DFT results

When Ru<sub>4</sub>Nb<sub>5</sub>Hf<sub>3</sub> in I4/mmm, #139 is calculated with DFT (PBEsol), the V/N is 16.9 Å³/atom.
We ran DFT (PBEsol) on GaAgMgCa in F-43m, #216 and found that its V/N is 20.6 Å³/atom.
When TaPd2 (Immm) is measured, the volume is 15.36 Å³/atom (diffraction). We ran HSE06 hybrid DFT on TaPd2 in Immm and found that its V/N is 15.5 Å³/atom.
We ran r2SCAN meta-GGA on PbCd<sub>2</sub>O<sub>4</sub> in C2/m, #12 and found that its V/N is 14.3 Å³/atom.
We ran r2SCAN meta-GGA on Ga<sub>3</sub>BP<sub>4</sub> in P-4m2, #115 and found that its V/N is 17.9 Å³/atom.
When SrMg5N2Sb2 in I4/mmm is calculated with PET-OMAD-S (machine-learned potential), the V/N is 18.1 Å³/atom.
When HgCd<sub>4</sub>S<sub>2</sub>Se<sub>3</sub> in R3m, #160 is calculated with r²SCAN+rVV10, the V/N is 27.1 Å³/atom.
We ran DFT (PBEsol) on ZnHg<sub>3</sub>MgTe<sub>5</sub> in R3m, #160 (-1.2% uniaxial strain along [11-20]) and found that its V/N is 32.8 Å³/atom.
As measured, Ir3Ti (Pm-3m) at ambient pressure has a volume of 14.21 Å³/atom (diffraction). When L12 Ir<sub>3</sub>Ti in Pm-3m, #221 (at 2 GPa) is calculated with TM, the V/N is 14.1 Å³/atom.
When ordered Ba<sub>0.25</sub>Ca<sub>0.75</sub>S in P4/mmm, #123 is calculated with SevenNet-l3i5+D3(BJ) (machine-learned potential), the V/N is 25.4 Å³/atom.
We ran DFT (PBEsol) on Ba6Sr2MgCa3 in Imm2 (-0.75% uniaxial strain along [100]) and found that its V/N is 48.3 Å³/atom.
We ran SCAN+rVV10 on Mg2NiAg in P4/mmm and found that its V/N is 15.4 Å³/atom.
We ran WC on Au<sub>3</sub>Na<sub>2</sub>KP<sub>2</sub> in R-3m, #166 and found that its V/N is 23.1 Å³/atom.
As measured, unstrained InSb (F-43m) has a volume of 33.98 Å³/atom (diffraction). When indium monoantimonide (+2.4% uniaxial strain along [001]) is calculated with r2SCAN meta-GGA, the V/N is 35.5 Å³/atom.
When Zn<sub>4</sub>BeS<sub>5</sub> in I-4m2, #119 (-1.2% biaxial strain in the (001) plane) is calculated with r2SCAN meta-GGA, the V/N is 18.3 Å³/atom.
We ran SevenNet-l3i5+D3(BJ) (machine-learned potential) on gamma-indium(II) selenide in R3m, #160 and found that its V/N is 29.8 Å³/atom.
We ran PET-OMAD-S+D3(BJ) (machine-learned potential) on ZrSn2S2Se4 in C2/m (at 2 GPa) and found that its V/N is 21.8 Å³/atom.
When Al<sub>2</sub>NP in Pmc2<sub>1</sub>, #26 (-4.5% uniaxial strain along [010]) is calculated with SevenNet-l3i5+D3(BJ) (machine-learned potential), the V/N is 13.9 Å³/atom.
We ran HISS+SOC on GaCaSiN in P4/nmm, #129 and found that its V/N is 16.8 Å³/atom.
When Sr<sub>2</sub>AsI in R-3m, #166 is calculated with r2SCAN meta-GGA, the V/N is 36.2 Å³/atom.
When NiAs-type ScTe in P63/mmc is calculated with optB88-vdW, the V/N is 25.9 Å³/atom.
We ran HSE06 hybrid DFT on La<sub>2</sub>SbS in C2/m, #12 and found that its V/N is 30.4 Å³/atom.
We ran PET-OMAD-S (machine-learned potential) on La2CdAl7 in P4mm and found that its V/N is 21.0 Å³/atom.
We ran r²SCAN+rVV10 on NbCu4 in I4/m and found that its V/N is 12.7 Å³/atom.
We ran PET-MAD-S 1.6 (machine-learned potential) on Sn<sub>2</sub>Si<sub>3</sub>C<sub>3</sub> in Pm, #6 and found that its V/N is 15.8 Å³/atom.
We ran r2SCAN meta-GGA on NbTiHfN<sub>3</sub> in I4mm, #107 (at 1.5 GPa) and found that its V/N is 10.7 Å³/atom.
We ran MS0 on RuMo<sub>2</sub>Nb<sub>3</sub> in P4/mmm, #123 and found that its V/N is 16.3 Å³/atom.
We ran DFT (PBEsol) on ordered Mg<sub>0.5</sub>Hg<sub>0.5</sub>Te in P-4m2, #115 (+0.5% biaxial strain in the (001) plane) and found that its V/N is 34.0 Å³/atom.
We ran DFT (PBEsol) on GaMnGe in P4/nmm, #129 (-2.4% biaxial strain in the (100) plane) and found that its V/N is 14.1 Å³/atom.
When Lu<sub>2</sub>S<sub>2</sub>Te in Immm, #71 is calculated with r2SCAN meta-GGA, the V/N is 28.3 Å³/atom.
Experiment gives CsPbBr3 (Pnma) a volume of 39.83 Å³/atom (diffraction). When caesium lead bromide in R-3c, #167 is calculated with r2SCAN meta-GGA, the V/N is 41.0 Å³/atom.
We ran DFT-LDA on ordered BaS<sub>0.2</sub>Se<sub>0.8</sub> in Immm, #71 (+2.4% uniaxial strain along [010]) and found that its V/N is 34.0 Å³/atom.